Calculations on Cl2FPb (I4/mmm, tetragonal) with B1WC yield a calculated band gap of 1.72 eV.
With LAK, we obtain for BaTiS3 (P3m1) a calculated band gap of 0.94 eV. In the lab, BaTiS3 (quasi-1D hexagonal, P63cm) shows a band gap of 0.28 eV (optical absorption).
Calculations on CoNi9Sn2 (P4/mmm, tetragonal) with r²SCAN (remark: doubtful) yield a density of states within about 0.4 eV of the Fermi level of 0.833 states/eV per atom.
Calculations on CdF6Si (R-3, rhombohedral) with PET-MAD-S 1.6 (machine-learned potential) yield an elastic constant C44 of 37.22 GPa, a Poisson's ratio (Hill average) of 0.191, a longitudinal speed of sound in a polycrystal of 3.604 km/s, a transverse speed of sound in a polycrystal of 2.228 km/s and an elastic Debye temperature of 317.0 K.
With DFT-LDA, we obtain for Al2As3B4PSb2 (Cm, monoclinic) (-1.5% uniaxial strain parallel to [010]) a calculated band gap of 0.33 eV.
Calculations on C2NY6 (C2/m, monoclinic) ((010) in-plane biaxial strain of +1.5%) with SevenNet-l3i5 (machine-learned potential) yield a volume of 23.0 Å³/atom.
With GGA-PBEsol, we obtain for AgMgScSe3 (Cm, monoclinic) (remark: doubtful) a hole mass (harmonic mean over directions) of 1.329 m_e.
Calculations on Ag4Au4Pb (I4/mmm, tetragonal) with r²SCAN yield a volume of 18.6 Å³/atom.
Calculations on AuCuLa2Pt2Zn4 (P-4m2, tetragonal) (under uniaxial strain of +2.25% in the [110] direction, other dimensions fixed) with GGA-PBEsol yield a density of states within about 0.2 eV of the Fermi level of 0.548 states/eV per atom, an energy relative to the unstrained cell of 3.064 meV/atom and a uniaxial stress, positive in tension of 2.302 GPa.
With r²SCAN, we obtain for CuGePS (R3m, rhombohedral) (sheared by +3% between the [0001] and [1-100] axes) a mean distance to the nearest neighbour of 2.215 Å, a shortest distance from S to its first shell of neighbours of 2.210 Å and a longest distance from S to its first shell of neighbours of 2.293 Å.
Calculations on AgCl6Cs2Ir (Fm-3m, cubic) with SevenNet-l3i5 (machine-learned potential) yield a shear modulus (Hill average) of 9.21 GPa, a Young's modulus (Hill average) of 24.99 GPa, an elastic constant C11 of 38.73 GPa, an elastic constant C12 of 24.40 GPa, an elastic constant C44 of 10.89 GPa and a Poisson's ratio (Hill average) of 0.357.
Calculations on HfNiO6Sr2 (P4/mmm, tetragonal) with PET-OMat-S (machine-learned potential) yield a bulk modulus of 133 GPa.
Calculations on SrO (strontium oxide) (Pm-3m, cubic) (external pressure of 15 GPa) with r2SCANh yield a calculated band gap of 4.05 eV. In experiments on SrO (Fm-3m) at ambient pressure, the band gap is 5.7 eV.
With DFT-LDA, we obtain for Ta2Ir5RuGe4 (I4/mmm) a density of states within about 0.4 eV of the Fermi level of 0.457 states/eV per atom.
Calculations on Pd6Cd (R-3) with HISS yield a volume of 15.6 Å³/atom.
With GGA-PBEsol, we obtain for Br3RbV (P6_3/mmc, hexagonal) (+0.75% uniaxial strain parallel to [1-100]) a volume of 29.6 Å³/atom. In the lab, unstrained Br3RbV (P63/mmc) shows a volume of 29.85 Å³/atom (diffraction).
With r2SCAN+D3(BJ), we obtain for C2HgN2S2 (C2/m, monoclinic) a volume of 19.3 Å³/atom. Experiment gives it a volume of 20.12 Å³/atom (diffraction).
Calculations on TaTi3V6W2 (R-3m) (R-3m order with 12% unlike pairs) with HSE yield a calculated band gap of 0.00 eV.
Calculations on Ca2MnCrF10 (P-1) (at 6 GPa) with SevenNet-l3i5+D3(BJ) (machine-learned potential) yield a volume of 12.3 Å³/atom.
Calculations on AuSbSn (P-43m, cubic) with r²SCAN yield a lattice constant a of 6.778 Å, a density of 9.329 g/cm³, a mean distance to the nearest neighbour of 2.922 Å and a shortest distance from Au to another atom of 2.895 Å.
Calculations on Cl3Ge (R-3, rhombohedral) (external pressure of 4 GPa) with HSE06+D3 yield a calculated band gap of 4.97 eV.
With rVV10, we obtain for SrTa2O6 (strontium metatantalate) (P4/mmm, tetragonal) (remark: doubtful) a hole mass (harmonic mean over directions) of 1.451 m_e.
Calculations on C32H26N2O4 (P-1) with rVV10 yield a calculated smallest direct gap of 0.805 eV.
With PBEsol+D3(BJ), we obtain for As2AuBa2Li (P-6m2, hexagonal) a density of states within about 0.2 eV of the Fermi level of 0.024 states/eV per atom.
With DFT-LDA, we obtain for C5H10N2O5 (C2/c) (at 0.5 GPa) a calculated smallest direct gap of 4.531 eV.
With HISS, we obtain for Li4IrO4 (I4/m) (remark: not the ground state) a bulk modulus of 73 GPa.
Calculations on AuInMg2S4 (I-42m, tetragonal) ((001) in-plane biaxial strain of +2%) with GGA-PBEsol (remark: doubtful) yield a hole mass (harmonic mean over directions) of 0.489 m_e.
Calculations on Se4SnTl2Zn (I-42m, tetragonal) with HSE12 yield an electron effective mass of 0.35 m_e.
With GGA-PBEsol, we obtain for MoSnV2 (Ama2, orthorhombic) a volume of 15.2 Å³/atom.
With r²SCAN, we obtain for Li5Sc4Zr (P4/mmm, tetragonal) a bulk modulus of 40 GPa.
With r2SCAN-L, we obtain for Au5In2 (Cccm) (remark: doubtful: it includes the strain energy of another functional's geometry) a formation energy of -0.12 eV/atom.
With DFT-LDA, we obtain for AuGa2 (Fm-3m) a density of states within about 0.2 eV of the Fermi level of 0.313 states/eV per atom and a mean Fermi velocity of 11.15 10⁵ m/s.